Computed values

ordered HfSn₀.₅Si₀.₅O₄ (P-1), (010) in-plane biaxial strain of +1% by HSE06@PBE → theoretical smallest direct gap 4.750 eV
LiTaO3 (R-3c), at 16 GPa by DFT-PBE → theoretical smallest direct gap 3.511 eV; vs observed: LiTaO3 (R3c) at ambient pressure: smallest direct gap = 4.9 eV (298 K)
Ge₂N₂O (Imm2), -1.5% [010] uniaxial strain by HSE06@PBE → theoretical smallest direct gap 4.306 eV
tetragonal BaTiO3 (P4mm) by HSEsol → theoretical smallest direct gap 3.562 eV; vs observed: smallest direct gap = 3.13 eV (tetragonal, single crystal, 298 K, from k^2 extrapolation, optical absorption edge)
YInTe2Cl2, sheet by DFT-PBE → theoretical smallest direct gap 1.869 eV
InP, +2% [111] uniaxial strain by GW (G0W0@PBE) → theoretical smallest direct gap 1.142 eV; vs observed: unstrained InP (F-43m): band gap = 1.41 eV
PbSnO2 (Cmc21), at 1.5 GPa by DFT-HSE06 → theoretical smallest direct gap 2.295 eV
HfGeO4 (P-4m2) by HSE06@PBE → theoretical smallest direct gap 2.317 eV
AgAu3O2 (R-3m) by HSE06@PBE → theoretical smallest direct gap 1.938 eV
Cd2STe (Cm) by HSE06@PBE → theoretical smallest direct gap 0.844 eV
epsilon-FeSi (P213), at 8 GPa by DFT-PBE (remark: doubtful: the gap is so narrow that the bands may be crossed or inverted) → theoretical smallest direct gap 0.170 eV; vs observed: FeSi (cubic FeSi (B20), P213) at ambient pressure: smallest direct gap = 0.07 eV (single crystal, 7 K, spectroscopic ellipsometry)
ordered Sc₀.₂₅In₀.₂₅Al₀.₅N (Pm), (100) in-plane biaxial strain of +1% by GW (G0W0@PBE) → theoretical smallest direct gap 3.253 eV